Calculated properties

Task: estimate the r2SCAN, of the electrons alone, at long wavelengths result for PbSnS₂ (Pmc2₁, No. 26).
Answer: index of refraction 3.305 and optical anisotropy Δn 0.206

Q: What does r2SCAN, of the electrons alone, at long wavelengths give for rubidium triborate (C2, No. 5)?
A: The index of refraction is 1.578 and the optical anisotropy Δn is 0.074.

Q: What does r2SCAN, of the electrons alone, at long wavelengths give for Na₅Li₄Ta₃S₁₂ (I4̄2m, No. 121)?
A: The index of refraction is 1.917 and the optical anisotropy Δn is 0.017.

Task: estimate the r2SCAN, of the electrons alone, at long wavelengths result for YTiNbO₆ (P2₁/c, No. 14).
Answer: index of refraction 2.312 and optical anisotropy Δn 0.164

Q: What does r2SCAN, of the electrons alone, at long wavelengths give for bütschliite K₂Ca(CO₃)₂?
A: The index of refraction is 1.571 and the optical anisotropy Δn is 0.157.
Experimentally, it has a refractive index of 1.453 (at 589 nm, along c).

Q: What does r2SCAN, of the electrons alone, at long wavelengths give for Ra2ScSbO6 (Fm-3m)?
A: The index of refraction is 2.075 and the optical anisotropy Δn is 0.000.

Q: What does r2SCAN, of the electrons alone, at long wavelengths give for K₂ScReO₆ (P4mm, No. 99)?
A: The index of refraction is 2.175 and the optical anisotropy Δn is 0.044.

Q: What does r2SCAN, of the electrons alone, at long wavelengths give for K3NaF4 (Fmm2)?
A: The index of refraction is 1.382 and the optical anisotropy Δn is 0.004.

Q: What does r2SCAN, of the electrons alone, at long wavelengths give for K₂UTiO₆ (Fm3̄m, No. 225)?
A: The index of refraction is 2.369 and the optical anisotropy Δn is 0.000.

Task: estimate the r2SCAN, of the electrons alone, at long wavelengths result for Lu2(CN2)3 (R-3c).
Answer: index of refraction 1.901 and optical anisotropy Δn 0.552

Q: What does r2SCAN, of the electrons alone, at long wavelengths give for HfSnS₃ (Pnma, No. 62)?
A: The index of refraction is 2.708 and the optical anisotropy Δn is 0.317.

Q: What does r2SCAN, of the electrons alone, at long wavelengths give for NaCa₄(BO₃)₃ (Pm, No. 6)?
A: The index of refraction is 1.719 and the optical anisotropy Δn is 0.042.